DFT results

trigonal Pt₃SSe₅ (P3m1), Cl-on-S substitution (Cl(S)), 1 out of 4 / PBE+D3(BJ) / lattice parameter a: 3.746 Å / cell parameter along the c axis: 14.47 Å / mean dopant-site bond length (CN = 3): 2.589 Å / per-atom volume change ΔV/V_0: 1.128 %
tetragonal PdIrGe (P4/nmm) / PET-MAD-S 1.6 (machine-learned potential) / Hill-averaged shear modulus G_H: 45.17 GPa / Young's modulus (Voigt–Reuss–Hill average): 124.4 GPa / C11: 222.4 GPa / C12: 107.3 GPa / C13: 149.9 GPa / C33: 311.1 GPa
B2 PdCu (Pm-3m), (110) surface, 8.5 Å film / WC (remark: doubtful) / density of electronic states g(E) within roughly 0.2 eV on either side of the Fermi level: 0.730 states/eV per atom
wurtzite aluminium antimonide, (11-20)-oriented surface, 6.5 Å thick film / r2SCAN / EA: 4.46 eV [measured: AlSb (zincblende, F-43m): electron affinity = 3.65 eV]
rhombohedral ordered In₀.₅Al₀.₅P (R3m), (11-20)-oriented surface, 6.0 Å thick film / HSE06 / calculated band gap: 1.35 eV [measured: In0.5Al0.5P (alloy, F-43m): smallest direct gap = 2.69 eV (film, 5 K)]
hexagonal ScH₂Cl (P6/mmm), (11-20)-oriented surface, 3.6 Å thick film / PBE / γ_surf: 0.34 J m⁻²
Zn₂HgCdCl₈, 2D sheet / PBE / formation energy per atom: -1.00 eV atom⁻¹
MgZnO2 (P3m1) / PBE0@PBE / calculated widest band gap in the vicinity of the Fermi level: 4.008 eV / calculated energy gap between occupied and unoccupied states: 4.008 eV [measured: Mg0.5Zn0.5O (alloy): band gap = 4.5 eV (film)]
monoclinic SnSi₂ (C2/m), (100)-oriented surface, H-terminated 18.5 Å slab / HSE06 / calculated band gap: 1.11 eV
Mg3GaAlO6 (R3m), F substituting for O (site 4 of 6), 1 in 24 / revPBE+D3(BJ) (remark: doubtful: it includes the strain energy of another functional's geometry) / substitution energy E_sub: 2.08 eV
3R-molybdenum(IV) selenide, neutral Mo vacancy defect (Vac(Mo)), cell size N_atoms = 36 / LDA (remark: doubtful: the moment doesn't fit the electron count, so bands are partly filled on this k-mesh) / cell spin magnetic moment: 1.142 μB / maximum site-projected spin moment: 0.206 μB
zinc monoxide, (10-10)-oriented surface, 11.2 Å thick film / HSE06@PBE / EA: 4.73 eV [measured: electron affinity = 4.6 eV (single crystal, (10-10) face, sputtered and annealed, extrapolated to time zero after annealing, ARUPS)]
alpha-molybdic oxide, 2D sheet, 1-layer-thick film / rev-vdW-DF2 / electron effective mass m*: 0.60 m_0
cubic mercury(II) telluride (F-43m), (110)-oriented surface, 9.2 Å thick film / PBEsol / calculated band gap: 0.61 eV [measured: bulk HgTe (F-43m): band gap = 0.0 eV (300 K)]
defect chalcopyrite cadmium gallium telluride, Cu-on-Cd substitution (Cu(Cd)), 1 out of 5 / PBE+D3(BJ) / calculated widest band gap in the vicinity of the Fermi level: 0.976 eV / calculated energy gap between occupied and unoccupied states: 0.000 eV
elemental silicon / revTPSS / calculated band gap: 0.59 eV [measured: band gap = 1.12 eV (adamantine, 300 K)]
tetragonal V₂CB (P4/mmm), (110)-oriented surface, 6.3 Å thick film / LDA / calculated band gap: 0.00 eV
δ-gallium monoselenide / r2SCAN+D3(BJ)-ATM / calculated minimum vertical band gap: 1.490 eV [measured: GaSe (P63mc): band gap = 2.3 eV (film, 3 layers, 77 K, scanning tunnelling spectroscopy)]
tetragonal Au₂Pd (I4/mmm), (001)-oriented surface, 11.8 Å thick film / PET-MAD-S 1.6 (machine-learned potential) / γ_surf: 1.08 J m⁻²
rocksalt rubidium hydride / PBEsol / lattice parameter a: 5.926 Å / volumetric mass density: 2.761 g/cc / average nearest-neighbor distance: 2.963 Å / smallest interatomic separation: 2.963 Å [measured: a = 6.037 Å (rock salt, X-ray diffraction), density = 2.59 g/cm³ (298 K)]
wurtzite ZnTe (P63mc), (11-20) surface, 8.6 Å film / PBEsol / average nearest-neighbor distance: 2.582 Å / geometric slab thickness excluding atomic radii: 6.826 Å / smallest interatomic separation: 2.563 Å
monoclinic ordered W₀.₇₅Mo₀.₂₅Si₂ (P2/m), Mn-on-W substitution (Mn(W)) (site 1 of 2), 1 out of 6 / SevenNet-l3i5 (machine-learned potential) / substitution energy E_sub: 0.07 eV
tetragonal FeLaSi (P4/nmm) / PBEsol / density of electronic states g(E) within roughly 0.4 eV on either side of the Fermi level: 0.906 states/eV per atom
trigonal Se (P3221), Br substituting for Se, 1 in 27 / HSE06 / cell spin magnetic moment: 1 μB / maximum site-projected spin moment: 0.113 μB
hexagonal ordered NiSe₀.₅S₀.₅ (P-6m2) / RPBE / density of electronic states g(E) within roughly 0.2 eV on either side of the Fermi level: 0.682 states/eV per atom / average Fermi velocity: 3.485 10⁵ m/s
trigonal HfSTe (P3m1), 2D sheet, number of layers: 2 / PBE+D3(BJ) / cleavage energy: 0.45 J m⁻²
trigonal AlWN₂ (P3m1) / PBEsol / Debye characteristic temperature from elastic data: 507.1 K
TaMoN2 (P-3m1), neutral N vacancy, 36-atom cell / PBE / density of electronic states g(E) within roughly 0.4 eV on either side of the Fermi level: 0.405 states/eV per atom
ZrSnSe4 (C2/m) / r2SCAN+rVV10 / calculated band gap: 0.00 eV
In2AsSb (P3m1) / r2SCAN / V/N: 31.8 Å^3/atom
monoclinic PtSSe (P2₁/m), neutral Pt vacancy defect (Vac(Pt)), 24-site supercell, all Δμ = 0 relative to the elemental phases / PET-OMAD-S (machine-learned potential) (remark: doubtful: it includes the strain energy of another functional's geometry) / energy of formation: 2.74 eV
In2Ga2S3Se (P3m1), neutral Ga vacancy (site 1 of 2), under +1.5% of biaxial strain in the (0001) plane, 32-atom cell, from the pure elements / vdW-DF-cx (remark: doubtful: it includes the strain energy of another functional's geometry) / energy of formation: 2.83 eV